Computed values

- rock-salt TaC (Fm-3m), (110) surface, 6.3 Å film: DFT-PBEsol average DOS within approximately ±0.2 eV of the Fermi level 0.400 states/eV per atom
- hexagonal close-packed lutecium: DFT-r2SCAN average DOS within approximately ±0.2 eV of the Fermi level 1.679 states/eV per atom, average Fermi velocity 2.986 10⁵ m/s
- SnF$_2$ (tin difluoride) (P4$_1$2$_1$2), (001)-oriented surface, slab thickness = 6.4 Å: PET-MAD-S 1.6 (machine-learned potential) E$_{surf}$ 0.44 J m⁻²
- rhombohedral molybdenum(IV) sulfide, two-dimensional structure, 1-layer-thick film: HSE06@PBE ionization energy 6.07 eV; vs expt.: MoS2 (2H monolayer, P63/mmc): ionisation energy 6.02 eV (monolayer, UPS)
- CdCl$_2$ (cadmium dichloride) (R$\bar{3}$m), two-dimensional structure, 2 layers thick: DFT (LDA) cleavage energy E$_{cl}$ 0.14 J m⁻²
- CuPt-ordered InGaSb$_2$: DFT-PBE atomic volume 33.3 Å³ per atom
- K$_2$NaCl$_3$(11$\bar{2}$0) (P$\bar{3}$m1), slab thickness = 6.5 Å: HSE06@PBE computed min. direct gap 5.366 eV
- orthorhombic perovskite sodium metaantimonate(100), slab thickness = 5.5 Å: DFT-PBEsol computed min. direct gap 1.258 eV; vs expt.: bulk NaSbO3 (ilmenite, R-3): band gap 3.6 eV